First-principles data

With r2SCAN+rVV10, we obtain for Hg2SnSe4 (I-4) a volume of 28.1 Å³ per atom. Experimentally, it has a volume of 27.55 Å³/atom (diffraction). With DFT (r2SCAN), we obtain for KNa2Cu3Bi2 (R-3m) a volume of 25.2 Å³ per atom. With r2SCAN+rVV10, we obtain for Li2BaSiSe4 (I-42m) a volume of 24.8 Å³ per atom. With DFT (r2SCAN), we obtain for ErCo3Si2 (Imma) a volume of 13.1 Å³ per atom.